DFT results

Within r2SCAN+rVV10, Mn3Pd2PtNi6 (space group C2/m, no. 12) is found to have a net spin moment of 1.36 Bohr magnetons per atom.
V4CN3 (space group P2/m, no. 10) (in the Nb4CN3 lattice) was studied in PBEsol+DMFT, where its largest local d moment surviving at long times in the paramagnet equals 0.391 Bohr magnetons, its max. d-shell μ_inst equals 1.796 Bohr magnetons and its quasiparticle mass enhancement 1/Z equals 1.514.
Within SevenNet-l3i5 (machine-learned potential), Li6PO5F (space group F-43m, no. 216) is found to have a formation enthalpy of -2.26 eV atom⁻¹.
In experiments on unstrained PtCoO2 (delafossite 3R, R-3m), the band gap is 0 eV (metallic, no gap). PtCoO2 delafossite (-1.2% equibiaxial strain in (0001)) was studied in HSE06, where its calculated energy band gap equals 0.00 eV.
Sr6ZrO8 (space group Fm-3m, no. 225) (external pressure of 8 GPa) was studied in PET-OMat-S+D3(BJ) (machine-learned potential), where its lattice thermal conductivity (κxx + κyy + κzz)/3 at room temperature equals 8.699 W m-1 K-1 and its mean phonon thermal conductivity κph at room temperature, excluding phonon-isotope scattering equals 8.740 W m-1 K-1.
Within r2SCAN+D3(BJ)-ATM, CaMgO2 (space group Pmmn, no. 59) (+1.6% equibiaxial strain in (001)) is found to have a lowest ω_opt(Γ) (< 0 if imaginary) of -26.66 cm⁻¹, an orientationally averaged electronic relative permittivity εr,∞ of 3.375 and a n_avg (long-wavelength limit, mean over directions) of 1.837.
Within HSE06, AcCuF6 (space group C2/m, no. 12) is found to have a minimum first-shell coordination distance d_min of Ac of 2.671 Å and a longest Ac bond length in the first coordination shell of 2.701 Å.
Within PBEsol, TaNiGe (space group Pnma, no. 62) is found to have a formation enthalpy of -0.50 eV atom⁻¹.
Pb3S2Se (space group C2/c, no. 15) was studied in AM05 (remark: doubtful: it includes the strain energy of another functional's geometry), where its formation enthalpy equals -0.49 eV atom⁻¹.
Within PET-MAD-S 1.6 (machine-learned potential), AgIn2BiI6 (space group R3, no. 146) is found to have a volume per atom of 41.7 Å^3/atom.
Within HSE03, Sr2Pd2Ag (space group Immm, no. 71) (remark: without LO-TO splitting) is found to have a top zone-centre optical mode of 148 cm⁻¹.
HgGa4Sb4S (space group R3m) was studied in PBEsol, where its formation enthalpy equals -0.16 eV atom⁻¹.